Calculated properties

GGA-PBEsol gives O₃Sn₂Zn [P-3m1] a formation energy from the elements of -1.0 eV atom⁻¹.

HSE06@PBE gives As₂SrZn₂ [P-3m1] (lattice fixed to that of SrZn₂P₂) a calculated band gap of 1.3 eV.

HSE06@PBE predicts that BN [Fmm2] has a calculated minimum vertical band gap of 5.948 eV. In experiments on BN (hexagonal (layered), P63/mmc), the smallest direct gap is 6.42 eV (film, 300 K, photocurrent excitation spectroscopy).

DFT-LDA gives 3R-AlCuO₂ a volume per atom of 10 Å^3/atom. As measured, it has a volume of 10.04 Å³/atom (diffraction).